Simulation summary

At the PBEsol level, ThBaN₄ (C2) shows a volume of 15 Å³ per atom.
According to r2SCAN, Ca3WN3 (Cmcm) has a volume of 17 Å³ per atom.
According to r2SCAN, BiNb₆ (Cmcm) (spin-unpolarized) has a volume of 20 Å³ per atom.
According to r²SCAN+rVV10, CaSn4Te5 (I4/m) has a volume of 32 Å³ per atom.
According to r²SCAN+rVV10, Al₉O₁₄NF₂ (P-1) has a volume of 9 Å³ per atom.
At the r2SCAN level, Fe5AlS8 (P3m1) shows a volume of 20 Å³ per atom.
According to r2SCAN, CdTlSbS₃ (Pmn2₁) has a volume of 29 Å³ per atom.
According to r2SCAN, Pt₈Y₈O₂₇ (Cm) has a volume of 12 Å³ per atom.
At the r2SCAN level, BeZrP (P6₃/mmc) shows a volume of 14 Å³ per atom.
According to r2SCAN, Al₅GaZn₃ (P3m1) has a volume of 16 Å³ per atom.
At the r2SCAN level, NaCaDyZn3O6 (P212121) shows a volume of 12 Å³ per atom.
According to r2SCAN, Ga₃Ti (Pm-3m) has a volume of 15 Å³ per atom. Experiment gives Ga3Ti (I4/mmm) a volume of 15.75 Å³/atom (diffraction).